Computed values

When GeSi5 (space group Pmma, #51) is calculated with DFT (PBE) (remark: doubtful), the electron effective mass m* is 0.27 m0.

We ran HSE06@PBE on PbSnO2 (space group P4/nmm) (-1.6% biaxial strain in the (001) plane) and found that its calculated smallest valence-to-conduction band gap at the same k-point is 2.660 eV.

We ran DFT-LDA on cubic BiF3 (started as Fm-3m) (remark: doubtful: it includes the strain energy of another functional's geometry) and found that its E − E(Pnma) is 190.6 meV atom⁻¹.

When rutile GeO2 (space group P42/mnm, #136) (-1% uniaxial strain along [001]) is calculated with PET-OMat-S+D3(BJ) (machine-learned potential), the energy relative to the unstrained structure is 1.201 meV atom⁻¹ and the uniaxial stress σ (positive in tension) is -4.083 GPa.

When Pd5SiSn (space group R3m) (at 4 GPa) is calculated with PET-MAD-S 1.6 (machine-learned potential), the average volume per atom is 15 Å³ per atom.

We ran SCAN on TiVO4 (space group Cmmm, #65) and found that its electronic density of states near the Fermi level (within about 0.2 eV) is 0.391 states/eV per atom, its spin polarization ratio near the Fermi energy is 100 % and its highest spin magnetic moment among all atomic sites is 1.007 μ_B.

When AlHf2VO8 (space group I-4, #82) is calculated with HSE06 hybrid DFT, the calculated smallest valence-to-conduction band gap at the same k-point is 3.166 eV.

When Sc7AlN8 (space group Fmm2, #42) is calculated with DFT-LDA, the electron effective mass m* is 0.41 m0.

When Ge5Si11 (space group Pm, #6) (+1% biaxial strain in the (010) plane) is calculated with r2SCAN meta-GGA, the average volume per atom is 21 Å³ per atom.

We ran DFT (PBE) on Al4GeSiS10 (space group Pmn21, #31) and found that its directional harmonic mean hole mass ⟨1/mh*⟩⁻¹ is 1.890 m0.

We ran PBE+D3(BJ) on MoVSSe3 (space group P3m1) (+1% biaxial strain in the (0001) plane) and found that its strain along the (0001) plane normal is -0.503 %.

When Ga2AlAs3 (space group P-4m2, #115) (+1.5% biaxial strain in the (110) plane) is calculated with r2SCAN0, the calculated smallest valence-to-conduction band gap at the same k-point is 2.391 eV.

When ZrTi3O8 (space group C222, #21) is calculated with DFT (PBE), the lattice parameter a is 5.448 Å, the b-axis lattice constant is 10.03 Å, the lattice constant c is 5.456 Å, the ρ_calc is 4.042 g/cm^3 and the mean nearest-neighbor separation is 1.956 Å.

When Ga2Al3N4As (space group Imm2, #44) is calculated with DFT (PBEsol), the average volume per atom is 13 Å³ per atom.

We ran PBE+D3(BJ) on In3GaSe4 (space group P3m1, #156) (+2% biaxial strain in the (0001) plane) and found that its strain along the (0001) plane normal is -1.338 %.

We ran DFT (PBEsol) on Ni2AgAl (space group Fm-3m, #225) and found that its electronic density of states near the Fermi level (within about 0.2 eV) is 0.577 states/eV per atom, its average electron speed at the Fermi level is 5.233 10⁵ m/s, its C11 is 159.5 GPa, its C12 is 174.7 GPa and its C44 is 79.40 GPa.

We ran DFT (PBE) on Ag3CuAl8 (space group C222, #21) (-1.6% biaxial strain in the (001) plane) and found that its average volume per atom is 17 Å³ per atom.

When TaMo6 (space group Fmmm, #69) is calculated with PET-MAD-S 1.6 (machine-learned potential) (remark: without LO-TO splitting), the top zone-centre optical mode is 214 cm⁻¹.

We ran PW91 on A-type Lu2O3 (space group P-3m1, #164) (+0.75% biaxial strain in the (0001) plane) and found that its calculated smallest valence-to-conduction band gap at the same k-point is 3.910 eV. When unstrained Lu2O3 (Ia-3) is measured, the band gap is 5.5 eV (optical edge).

We ran DFT (PBEsol) on TaVSe5 (space group I4mm, #107) (at 4.5 GPa) and found that its relative volume variation is -11.26 %.

We ran DFT (PBEsol) on CoAl3 (space group Pm-3m, #221) (+1.5% uniaxial strain along [111]) and found that its lowest Γ-point phonon frequency excluding acoustic modes (imaginary reported as negative) is 128.3 cm⁻¹.

When Nb2Ti3N5 (space group I4/mmm, #139) (+2% uniaxial strain along [100]) is calculated with rSCAN, the calculated band gap Eg is 0.0 eV.

We ran PBE+D3 on CuAu-ordered Ga2PAs (+0.8% biaxial strain in the (001) plane) and found that its average volume per atom is 22 Å³ per atom.

We ran DFT (PBEsol) on LiZn2O3 (space group C2/c, #15) and found that its ρ_calc is 5.643 g/cm^3, its mean nearest-neighbor separation is 2.057 Å, its lattice parameter a is 5.132 Å, its b-axis lattice constant is 8.855 Å, its lattice constant c is 9.762 Å and its β (conventional cell) is 99.76 degrees.

We ran PET-MAD-S 1.6 (machine-learned potential) on Ca2AgSn (space group Amm2, #38) (remark: doubtful: it relaxed to a cell whose proportions differ from the given one's by over 8%) and found that its average volume per atom is 28 Å³ per atom.

When PdNi3SiGe3 (space group Pm) is calculated with MACE-MPA-0 (machine-learned potential), the formation enthalpy is -0.4 eV/atom.

When TmNi2B2C (space group I4/mmm) (+3% shear strain between [001] and [100]) is calculated with PET-OMat-S (machine-learned potential), the energy relative to the unstrained structure is 1.584 meV atom⁻¹ and the shear stress is 1.654 GPa.

We ran DFT (PBE) on ErCo9Cd2 (space group R-3m, #166) and found that its average volume per atom is 14 Å³ per atom.

We ran optB86b-vdW on RuCoSi4 (space group R-3m, #166) and found that its electronic density of states near the Fermi level (within about 0.2 eV) is 0.323 states/eV per atom.

When CuCaP (space group P-62m) is calculated with PET-OMAD-S+D3(BJ) (machine-learned potential), the average volume per atom is 16 Å³ per atom.

When CaMgPt6O8 (space group Pm-3, #200) (+3% biaxial strain in the (110) plane) is calculated with DFT (PBE), the ρ_calc is 11.25 g/cm^3, the mean nearest-neighbor separation is 2.106 Å, the shortest center-to-vertex distance in the Ca coordination polyhedron is 2.531 Å, the longest Ca–X distance (X = first-shell neighbor) is 2.730 Å and the strain along the (110) plane normal is -3.865 %.

We ran Stillinger-Weber (force field) on HgZnSSe (space group P3m1, #156) and found that its lowest Γ-point phonon frequency excluding acoustic modes (imaginary reported as negative) is 68.90 cm⁻¹.